At the HSE06 level, Ga5PAs3Sb [Imm2] (on the lattice of Al5PAs3Sb) shows a calculated band gap of 1.1 eV. According to evGW0@r2SCAN, Al$_{4}$NP$_{2}$As [Cm] has a calculated band gap of 1.4 eV. According to BEEF-vdW, TiCr$_{2}$CN$_{2}$ [P3m1] has a calculated band gap of 0.0 eV. According to DSH, ordered Mg$_{0.5}$Zn$_{0.5}$O [P4/mmm] (1/1 superlattice) has a calculated band gap of 4.7 eV. In experiments on Mg0.5Zn0.5O (alloy, P63mc), the band gap is 4.5 eV (film). According to HSE06, Cs$_{2}$TeBr$_{4}$I$_{2}$ [I4/mmm] has a calculated band gap of 2.3 eV. Experiment gives Cs2TeBr4I2 (alloy, Fm-3m) an optical gap of 1.73 eV (300 K, UV-visible absorption onset). According to HSE06, IrCuIn2 [Pmmm] has a calculated band gap of 0.0 eV. At the HSE06 level, ordered GeS$_{0.2}$Se$_{0.6}$Te$_{0.2}$ [I4mm] shows a calculated band gap of 0.5 eV. According to HISS+SOC, Zr$_{2}$GaSb$_{3}$ [P-4m2] (+2.4% [100]/[001] shear strain) has a calculated band gap of 0.0 eV. According to LAK, Pb$_{3}$Sn$_{2}$S$_{4}$Se [R3m] (+1.6% biaxial (0001) strain at constant perpendicular cell length) has a calculated band gap of 0.7 eV. At the WC level, V$_{2}$GaC [R3m] shows a calculated band gap of 0.0 eV. According to MS2, Mg$_{2}$Ta$_{2}$O$_{7}$ [C2/m] has a calculated band gap of 4.1 eV. According to r²SCAN, CsRbCd2Sb2 [P4mm] has a calculated band gap of 0.0 eV. At the LDA level, Na$_{2}$PbCdCl$_{6}$ [R3] shows a calculated band gap of 3.2 eV. At the HSE06 level, PtCuPS$_{2}$ [Cmc2$_{1}$] shows a calculated band gap of 0.8 eV. At the HISS+SOC level, NiAs-type MgTe (+3% (11-20) biaxial strain) shows a calculated band gap of 1.5 eV. Measurements on unstrained MgTe (phase not stated) find a band gap of 3.49 eV. At the HISS level, HfSnS$_{2}$Se$_{2}$ [C2/m] shows a calculated band gap of 0.7 eV. At the HSE06 level, Al2B3N5 [Imm2] (+2% biaxial strain in the (001) plane) shows a calculated band gap of 4.4 eV. At the HSE06 level, ordered Ta$_{1.5}$Nb$_{0.5}$Cr [P4/mmm] shows a calculated band gap of 0.0 eV. At the HSE06 level, La2Rh3Pt [R-3m] shows a calculated band gap of 0.0 eV. According to DD-RSH-CAM, BaV$_{2}$PdO$_{8}$ [P-3] has a calculated band gap of 4.5 eV. At the SG4 level, CsSnGaF$_{6}$ [P1] (uniaxial [001] strain of -2.4%) shows a calculated band gap of 4.4 eV. According to HSE06+D3(BJ), ordered In$_{0.25}$Ga$_{0.75}$Te$_{0.25}$Se$_{0.25}$S$_{0.5}$ [Cm] has a calculated band gap of 1.4 eV. At the HSE03 level, V$_{4}$In$_{3}$ [P6/mmm] (remark: not the ground state; doubtful) shows a calculated band gap of 0.0 eV. At the DD-r2SCANH level, MgO [Fm-3m] (+3.6% biaxial (110) strain at constant perpendicular cell length) shows a calculated band gap of 7.5 eV. In the lab, unstrained MgO (Fm-3m) shows a band gap of 7.8 eV.